DFT results

* chalcopyrite-type LiPN2, under biaxial strain of -1% in the (001) plane: DFT (PBE) unit-cell parameter a 4.514 angstrom, lattice parameter c 7.403 angstrom, mass per unit volume 2.903 g cm⁻³, ⟨d_NN⟩ 1.759 angstrom, min. P–1NN distance 1.652 angstrom, d_max from P to its first coordination shell 1.652 angstrom; vs lab value: unstrained LiPN2 (I-42d): a = 4.575, c = 7.118 Å (quoted from Schnick and Luecke)
* Mn3Sn2O9 (No. 9): r2SCAN meta-GGA largest single-site spin moment (m_max) 3.640 μ_B
* ordered K0.5Na0.5GaO2 (No. 1): SevenNet-0 (machine-learned potential) polycrystalline shear wave velocity 3.241 km/s, Debye temperature (elastic) 473.5 K
* HfZrCr3N5 (No. 44): rSCAN DOS within ~0.2 eV of E_F 0.252 states/eV per atom, spin polarisation near the Fermi level 5.03 %, largest single-site spin moment (m_max) 2.942 μ_B
* ordered Sn0.25Si0.75C (No. 215), [111] axis strained uniaxially by -0.8%: r2SCAN meta-GGA volume 12 Å³ per atom
* Ba2CuTeO6 (No. 139), under biaxial strain of +1% in the (110) plane: DFT (PBEsol) volume 13 Å³ per atom; vs lab value: unstrained Ba2CuTeO6 (I4/m): volume 13.50 Å³/atom (diffraction)
* hexagonal germanium(IV) oxide, under biaxial strain of +1.5% in the (11-20) plane: DFT (PBE) lattice strain perpendicular to the (11-20) planes -1.119 %
* palladium disulfide (No. 194): optB88-vdW (remark: doubtful) DOS within ~0.2 eV of E_F 0.310 states/eV per atom
* titanium(IV) oxide (No. 154): MACE-MPA-0 (machine-learned potential) wavenumber of the lowest-lying optical phonon at the Brillouin zone centre (negative if imaginary) 74.80 cm^-1
* GeBiSb3S7 (No. 156): DFT-LDA volume 22 Å³ per atom
* alpha-molybdic anhydride (No. 62): r2SCAN+rVV10 calculated E_g 2.1 eV; vs lab value: band gap 2.9 eV
* ordered Sn0.5Si0.5O2 (No. 65), under biaxial strain of -1% in the (001) plane: HSE06@PBE calculated E_g 4.2 eV
* InAl2BN4 (Pm): DFT (PBE) volume 11 Å³ per atom
* ordered Zr0.5Ti0.5PdSn (No. 115), 2 GPa: r2SCAN meta-GGA volume 20 Å³ per atom
* ordered AlAs0.75Sb0.25 (No. 25): PET-MAD-S 1.6 (machine-learned potential) formation energy from the elements -0.5 eV per atom
* La2ZnMoO6 (No. 148): DFT (PBE) formation energy from the elements -2.5 eV per atom